Simulation summary

| Crystal | Space group | System | Method | Result | experiment |
|---|---|---|---|---|---|
| sodium nickel boride NaNi<sub>3</sub>B | P6/mmm | - | DFT-PBE | maximum local spin moment 0.000 μB | - |
| FeB (iron monoboride) | Pnma | -1.2% [010] uniaxial strain | DFT-PBEsol | length of lattice vector a 5.353 Å; b lattice parameter 2.906 Å; lattice parameter c 3.968 Å; density 7.175 g/cm^3; ⟨d<sub>NN</sub>⟩ 1.946 Å; shortest B nearest-neighbour distance 1.782 Å | FeB (Pnma): a = 5.51, b = 2.95, c = 4.06 Å (powder, room-temperature XRD, on the paper's own axes); unstrained FeB (orthorhombic, Pnma): density 6.73 g/cm³ |
| rock salt caesium chloride | Fm-3m | uniaxially strained by +1% along [111], zero transverse strain | GW (G0W0@PBE) | computed E<sub>g</sub> 7.6 eV | unstrained CsCl (Pm-3m): band gap 8.1 eV |
| CuGaS2 | P63/mmc | - | DFT-PBEsol | length of lattice vector a 3.580 Å; lattice parameter c 13.66 Å; density 4.323 g/cm^3; ⟨d<sub>NN</sub>⟩ 2.197 Å | CuGaS2 (gallite, I-42d): density 4.35 g/cm³ (calculated from X-ray cell) |
| lithium cobalt chromium fluoride LiCoCrF<sub>6</sub> | P-31c | - | PBE+U | formation energy from the elements -2.9 eV per atom | - |
| rhombohedral K2Sn2O3 | R-3m | - | DFT-PBEsol | directionally averaged hole effective mass (harmonic mean) 0.224 m_e | - |
| barium titanium tin oxide Ba<sub>3</sub>Ti<sub>2</sub>SnO<sub>9</sub> | Cmmm | (001) biaxial strain, ε = -1% | MACE-MPA-0 (machine-learned potential) | strain-induced change in total energy 2.566 meV atom⁻¹; avg. in-plane stress (+ = tension) -3.101 GPa | - |
| SbNbSe<sub>4</sub> | P-6m2 | at the lattice parameters of SbNbS<sub>4</sub> | DFT-PBE | density of states within about 0.2 eV of the Fermi energy 0.654 states/eV per atom | - |